First-principles data

DFT-PBEsol predicts that LaAlSiO (space group P63mc) (external pressure of 7.5 GPa) has a calculated smallest direct gap of 1.001 eV.
DFT-r2SCAN gives Ba2RhPdSn4 (space group Amm2) (+3% biaxial strain in the (100) plane) an energy relative to the unstrained cell of 10.13 meV/atom and a mean in-plane stress, positive in tension of 1.997 GPa.
PBEsol+DMFT predicts that IrCoAl2 (space group P4/mmm) (on the lattice of IrCoGa2) has a calculated band gap of 0.0 eV.
DFT (LDA) predicts that Sb2PBi (space group I-42d) has a calculated band gap of 0.0 eV.
BEEF-vdW predicts that Co2Sn3 (space group C2/m) (remark: doubtful: it includes the strain energy of another functional's geometry) has a formation energy of 0.1 eV per atom.
r2SCAN+D3(BJ) gives SrLi4Ge3 (space group P4/mmm) a density of states within about 0.2 eV of the Fermi level of 0.430 states/eV per atom.
DFT-r2SCAN predicts that MgZn7S7Se (space group P3m1) (same cell size and shape as CdZn7S7Se) has a mean distance to the nearest neighbour of 2.363 Å and a mean distance from the Mg site to its 4 nearest neighbours of 2.477 Å.
HSE06+D3(BJ) gives C4H5BrClN3 (space group P-1) (at 1.5 GPa) a volume of 11 Å³ per atom. Experiment gives C4H5BrClN3 (P-1) at ambient pressure a volume of 11.97 Å³/atom (158 K, diffraction).
MACE-MPA-0 (machine-learned potential) predicts that Al4NPAs2 (space group P-4m2) (remark: doubtful: it relaxed to a cell whose proportions differ from the given one's by over 8%) has an elastic constant C44 of 44.36 GPa, a Poisson's ratio (Hill average) of 0.346, a Vickers hardness (empirical estimate) of 4.902 GPa, a longitudinal speed of sound in a polycrystal of 6.429 km/s, a transverse speed of sound in a polycrystal of 3.116 km/s and an elastic Debye temperature of 392.1 K.
WC predicts that Ga5N2P2As (space group Imm2) (remark: doubtful) has a hole mass (harmonic mean over directions) of 0.180 m_e.
DFT-PBEsol predicts that Hf2TiVO8 (space group Imm2) (remark: doubtful) has a density of states within about 0.4 eV of the Fermi level of 0.294 states/eV per atom.
DFT (LDA) predicts that Sr2CuSO6 (space group I4/m) has a largest spin moment on one atom of 0.512 μB.